DFT results

Ba2LaBiO6 (C2/m, No. 12) was studied in r²SCAN, where its shear modulus equals 43.0 GPa, its Young's modulus equals 115 GPa, its Poisson ratio equals 0.33, its density equals 7.00 g/cm³, its hydrostatic bulk modulus equals 114 GPa and its universal anisotropy index equals 1.1.
Within r²SCAN, V3NiRh4 (Pmma, No. 51) is found to have a computed band gap of 0.00 eV.
MnTa2Se6 (C2/m, No. 12) was studied in r2SCAN+rVV10, where its site moments (Mn) equals 3.39 μB and its site moments (Ta) equals 0.16 μB.
Within r²SCAN, Ca3Pd4 (R-3, No. 148) is found to have a resistivity times mean free path along worst axis of 21.0 ×10⁻¹⁶ Ω m².
6H-Ba3YIr2O9 was studied in r²SCAN, where its states at the Fermi level equals 0.29 per eV per atom.
Within r²SCAN, VRh6Pt (P4/mmm) is found to have a states at the Fermi level per eV per atom of its element (V 3d) of 0.76, a states at the Fermi level per eV per atom of its element (Rh 4d) of 0.99 and a states at the Fermi level per eV per atom of its element (Pt 5d) of 1.15.
Ca2PtZn2 (C2/c, No. 15) was studied in r²SCAN, where its width of hyperbolic range equals 0.00 eV and its mean interband ε2 from 800 to 2500 nm equals 45.
Within r2SCAN+rVV10, La6SnAs2Se3 (C2/m) is found to have a volume of 29.9 Å³/atom.
Li5Ca9(BO3)7F2 (P1) was studied in r²SCAN, where its shear modulus equals 35.1 GPa, its Young's modulus equals 93.0 GPa, its Poisson ratio equals 0.33, its density equals 2.76 g/cm³, its hydrostatic bulk modulus equals 87.8 GPa and its universal anisotropy index equals 0.87.
C2H7O8P2Yb (P-1, No. 2) was studied in r2SCAN+rVV10, where its volume equals 9.9 Å³/atom. When it is measured, the volume is 10.39 Å³/atom (173 K, diffraction).
La3Pd2Al7 (R-3m, No. 166) was studied in r²SCAN, where its absorption of a small sphere in water (400 to 700 nm) equals 14 μm²/μm³ and its absorption of a small sphere in water (700 to 1350 nm) equals 5.1 μm²/μm³.
V8C2N (C2/m, No. 12) was studied in r²SCAN, where its nearest neighbours (V–N) equals 1.90 Å and its nearest neighbours (V–C) equals 1.96 Å.
Cs4Ga2S5 (P-1) was studied in r2SCAN+rVV10, where its mean electron effective mass equals 1.10 m_e.
Within r²SCAN, YV6Sn6 (P6/mmm, No. 191) is found to have a volume of 18.4 Å³/atom.
Within r²SCAN, Y2BeAlBO7 (P2_1, No. 4) is found to have an energy above hull of 0.0 meV/atom, a cohesive energy of 6.90 eV/atom and a density of 4.44 g/cm³.
BaAg9Zn3 (C2/m, No. 12) was studied in r²SCAN, where its interband ε2 (3 eV) equals 3.7 and its interband ε2 (5 eV) equals 4.7.